| Crystal | Symmetry | System | experiment | Method | Remark | Result |
|---|---|---|---|---|---|---|
| Zn$_2$SSe | P3m1 | - | - | GGA-PBEsol | - | bulk elastic modulus 71 GPa |
| TlYSe$_2$ | I4/mcm | - | - | vdW-DF2 | - | average electron effective mass 0.50 m0 |
| double perovskite Cs$_2$NaBiCl$_6$ | - | - | optical gap 3.1 eV (powder, diffuse reflectance) | GGA-PBEsol | - | calculated electronic band gap 3.67 eV |
| Na$_2$MgZnAs$_2$ | P$\bar{4}$m2 | - | - | GGA-PBEsol | - | theoretical density 3.737 g cm⁻³; average nearest-neighbor distance ⟨d$_{NN}$⟩ 2.753 Å; average distance from Mg to its 4 nearest neighbors 2.626 Å; average distance from Zn to its 4 nearest neighbors 2.626 Å |
| wulfenite (PbMoO4) | I41/a | - | shear modulus 24.5 GPa (wulfenite, single crystal, 298 K, isotropic average), Young's modulus 66 GPa, C11 108 GPa (wulfenite, single crystal, 298 K), C12 68 GPa (wulfenite, 298 K), C13 51 GPa (wulfenite, single crystal, 298 K), C33 95.2 GPa (single crystal, 293 K) | PET-OMAD-S (machine-learned potential) | - | isotropic shear modulus μ (Hill approximation) 24.66 GPa; VRH Young's modulus 66.18 GPa; elastic tensor component C$_{11}$ 107.0 GPa; elastic tensor component C$_{12}$ 66.90 GPa; elastic tensor component C$_{13}$ 49.90 GPa; elastic tensor component C$_{33}$ 88.76 GPa |
| fluorite-type SrCl$_2$ | Fm$\bar{3}$m | at 0.5 GPa | SrCl2 (fluorite, Fm-3m) at ambient pressure: Poisson's ratio 0.327 (single crystal, 298 K, isotropic Hill average from single-crystal elastic constants, Brillouin scattering), longitudinal speed of sound 4.307 km/s (300 K, Hill average from single-crystal constants, resonance), transverse speed of sound 2.168 km/s (single crystal, 300 K, isotropic Hill average from single-crystal elastic constants, ultrasonic pulse), Debye temperature 235.7 K (300 K, from elastic constants, from Hill average velocities, pulse ultrasonic elastic constants) | GGA-PBEsol | - | Poisson's ratio (Hill) 0.332; longitudinal wave velocity of the polycrystalline aggregate 4.347 km s⁻¹; S-wave velocity of the polycrystalline material 2.178 km s⁻¹; Debye temperature from elastic constants 241.8 K |
| TaRu3 | Pm-3m | - | - | PET-OMAD-S (machine-learned potential) | without LO-TO splitting | maximum zone-center phonon frequency (no LO-TO splitting) 215 cm^-1 |
| epsilon-ZrH$_2$ | I4/mmm | - | volume 9.25 Å³/atom (diffraction) | GGA-PBEsol | - | atomic volume 8.9 Å3/atom |
| rutile SnO$_2$ | P4$_2$/mnm | -0.5% (001) biaxial strain | unstrained SnO2 (rutile, P42/mnm): band gap 3.6 eV (direct, low temperature) | HSE03 | - | calculated electronic band gap 2.54 eV |
| TaTiC | P3m1 | - | - | GGA-PBEsol | doubtful: the cell is unstable against strain in DFT | elastic tensor component C$_{11}$ 424.5 GPa; elastic tensor component C$_{12}$ 103.8 GPa; elastic tensor component C$_{13}$ 91.94 GPa; elastic tensor component C$_{33}$ 390.9 GPa; elastic tensor component C$_{44}$ -64.51 GPa |
| RuMo$_3$N$_4$ | P$\bar{6}$m2 | - | - | MACE-MPA-0 (machine-learned potential) | - | atomic volume 9.9 Å3/atom |
| MgO | - | [110], [001] shear strain component = +1.5% | unstrained MgO (Fm-3m): Young's modulus 310 GPa (ceramic, 298 K); unstrained MgO (rock salt, Fm-3m): shear modulus 130 GPa (293 K), Poisson's ratio 0.183 (293 K, Hill average of single-crystal constants, resonance) | GGA-PBEsol | - | isotropic shear modulus μ (Hill approximation) 124.8 GPa; VRH Young's modulus 296.2 GPa; energy difference ΔE with respect to the unstrained lattice 0.943 meV atom⁻¹; shear stress 2.163 GPa; Poisson's ratio (Hill) 0.187 |